DFT results

Task: estimate the r2SCAN+rVV10 result for TlOF [Pbcm].
Answer: volume 14 Å³ per atom

Q: What does r²SCAN give for LaIr$_2$Al$_2$ [P4/nmm]?
A: The density is 10.15 g/cm³, the energy above competing phases is -18 meV/atom, the cohesive energy is 6.04 eV/atom and the states at Fermi level is 0.41 per eV per atom.

Q: What does r²SCAN give for LaAuO2 [R-3m]?
A: The magnetic moment is 0.0 μB per atom.

Q: What does r2SCAN+rVV10 give for Al$_4$GeAs$_2$I$_2$ [I-4m2]?
A: The magnetic moment is 0.0 μB per atom.

Q: What does r2SCAN with spin-orbit coupling give for TlSbO$_2$ [C2/m]?
A: The spin splitting at the valence edge in r2SCAN is 0.000 meV, the Rashba coefficient of the valence edge in r2SCAN is 0.00 eV Å, the spin splitting at the conduction edge in r2SCAN is 0.000 meV, the Rashba coefficient of the conduction edge in r2SCAN is 0.00 eV Å and the valley splitting of the valence edge in r2SCAN is 0.000 meV.

Q: What does GGA-PBE give for the (110) surface of NiBe [Pm-3m] (no spin)?
A: The work function is 5.1 eV.

Q: What does r²SCAN give for NdNi2Ge2 [I4/mmm] (remark: 4f moments left out)?
A: The magnetic moment is 0.0 μB per atom.

Task: estimate the DFT code (r2SCAN) result for magnesium-doped CuAlO$_2$ containing 50 mol% CuGaO$_2$, with a dopant concentration of 10^20.14 cm⁻³, after growth in 10^−2 bar of hydrogen at 900 °C, copper share 1 and anion share 0.5 followed by annealing at 600 °C (remark: hydrogen from H2 or its compound with the anion, whichever gives it the lower chemical potential).
Answer: log10 of the holes per cm³ 19.22 and log10 of the compensating charge per cm³ 13.08

Q: What does r2SCAN+rVV10 give for LiBC$_3$ [Pmm2]?
A: The formation energy is 0.0 eV per atom.

Task: estimate the r²SCAN result for a 0.5% tensile-strained H–Ge$_1$Si$_1$Ge$_1$–H slab at a sheet electron density of 1.5×10¹³ cm⁻².
Answer: Stark shift of the gap -25 meV, gate voltage 2.14 V and capacitance-equivalent thickness 1.71 nm

Task: estimate the r2SCAN+rVV10 result for BaScSi [P4/nmm].
Answer: density 4.03 g/cm³, energy above competing phases 47 meV/atom, cohesive energy 4.33 eV/atom and states at Fermi level 0.44 per eV per atom

Q: What does VASP (PBEsol with hybrid band edges) give for (Be, N)-codoped BAs (10^19 and 10^15.37 cm⁻³, respectively) grown at 900 °C with anion share 0.5 under a hydrogen partial pressure of 10^−1 bar and post-annealed at 600 °C?
A: The log10 of the holes per cm³ is 19.00, the acceptor level is 0.0474 eV and the supersaturation is 1.40 eV.

Task: estimate the GGA-PBE result for La$_3$Lu [Pm-3m].
Answer: density 7.02 g/cm³, energy above competing phases 14 meV/atom, cohesive energy 4.21 eV/atom and states at Fermi level 1.26 per eV per atom

Q: What does DD-RSH-CAM, with the vacuum from r2SCAN+rVV10 give for the (001) surface plane of ZrS$_2$Cl$_2$ [P-1]?
A: The ionisation energy by DD-RSH-CAM is 7.16 eV and the electron affinity by DD-RSH-CAM is 4.04 eV.

Q: What does VASP (PBEsol with hybrid band edges) give for CuGaSe$_2$ with 10^18.5 sodium dopant atoms per cubic centimetre, synthesized at 600 °C with the anion share set to 1 and the copper share to 0.3?
A: The log10 of the holes per cm³ is 17.25, the log10 of the compensating charge per cm³ is 20.68 and the supersaturation is -0.167 eV.

Experimentally, Ba2MgB6O12 (R-3) has a volume of 11.57 Å³/atom (293 K, diffraction).
Q: What does r²SCAN give for Ba2MgB6O12 [R-3]?
A: The volume is 11 Å³ per atom.

Q: What does VASP (PBEsol with hybrid band edges) give for 4H-SiC, doped with 10^17.55 cm⁻³ Al and 10^16.2 cm⁻³ Sn, grown at 2200 °C with anion share 0.8?
A: The log10 of the holes per cm³ is 15.50, the log10 of the compensating charge per cm³ is 15.25 and the supersaturation is -0.663 eV.

Q: What does r²SCAN give for NaSiBO$_4$ [I-4]?
A: The density is 2.79 g/cm³ and the cohesive energy is 6.05 eV/atom.

Q: What does r2SCAN+rVV10 give for Pb4O3IF [P42/mnm]?
A: The volume is 22 Å³ per atom.

Task: estimate the DFT code (PBEsol) result for SiC: 4H-SiC with 1 Al and 2 C added, and 2 Si removed, in charge state −1, structure 5d4767.
Answer: energy from the start -2.80 eV

Q: What does an optimally tuned hybrid (PBE-based) give for rhombohedral BiI$_3$ [R-3]?
A: The tuned share of exact exchange at short range is 35.2 % and the spread of the Wannier function that it's tuned on is 2.30 Å².

Experimentally, ZrMo2O8 (C2/c) has a volume of 13.00 Å³/atom (diffraction).
Task: estimate the r2SCAN+rVV10 result for ZrMo$_2$O$_8$ [P-3m1].
Answer: volume 15 Å³ per atom

Task: estimate the VASP (PBEsol with hybrid band edges) result for a crystal of GaAs grown at anion share 0.7 and a temperature of 800 °C, with zinc doping of 10^19.15 per cm³.
Answer: log10 of the holes per cm³ 19.15, log10 of the compensating charge per cm³ 16.57, log10 of the solubility per cm³ 20.16 and supersaturation -0.432 eV

Q: What does r2SCAN+rVV10 give for Ni$_2$ZrTe$_4$ [P-3m1]?
A: The density is 7.76 g/cm³, the cohesive energy is 4.12 eV/atom and the states at Fermi level is 0.54 per eV per atom.